Simulation summary

| crystal | space group | theory | remark | result | experiment |
|---|---|---|---|---|---|
| B2 Cs1 O6 Ta1 | Cm | r²SCANh | - | calculated band-gap energy 4.76 eV | - |
| CaC4O4 | C2/m | r²SCAN, of the electrons alone, at long wavelengths | - | optical index n 1.717; birefringence 0.393 | - |
| Dy2NiAs2 | R-3m | r2SCAN | - | ΔE_f -1.44 eV/atom | - |
| HgF·H2O | Cmmm | r²SCAN+D4 | - | ΔE_f -1.10 eV/atom | - |
| Nb1 O4 Sb1 | Pnna | r2SCAN | without LO-TO splitting | top zone-centre optical mode 917 cm⁻¹ | - |
| Ba1 Cl6 In2 | R-3 | PBEsol | - | cell volume per atom 37.7 A^3/atom | - |
| AgOCN | P21/m | rev-vdW-DF2 | - | cell volume per atom 15.3 A^3/atom | volume = 14.89 Å³/atom (diffraction) |
| cubic Ca3PCl3 | - | a calculation of masses (PBEsol's bands fitted to HSE06's, without spin-orbit coupling) | - | HSE06 conduction-band complexity factor 3.7; electron density-of-states effective mass (HSE06) 1.26 m₀; effective mass m* of electrons along the axis of smallest mass from the HSE06 hybrid functional 0.53 m₀; effective mass m* of electrons along the axis of largest mass from the HSE06 hybrid functional 0.53 m₀; minimum vertical separation between the two lowest conduction bands near the CBM (HSE06) 0.00 eV; assured HSE06 conduction-band complexity factor 3.7 | - |
| Cd2 Cl2 Se1 | P-3m1 | r²SCAN+rVV10 | - | cell volume per atom 23.9 A^3/atom | - |
| Cs1 Hf1 I1 O6 | Imma | r²SCAN+rVV10 | - | calculated band-gap energy 1.62 eV | - |
| B2 Li2 Mg1 | R-3m | r²SCAN with the coupling to phonons | - | γ (r2SCAN) 3.44 mJ/(mol K²) | - |
| In1 Mo3 Te3 | P6_3/m | r2SCAN | - | cell volume per atom 26.2 A^3/atom | - |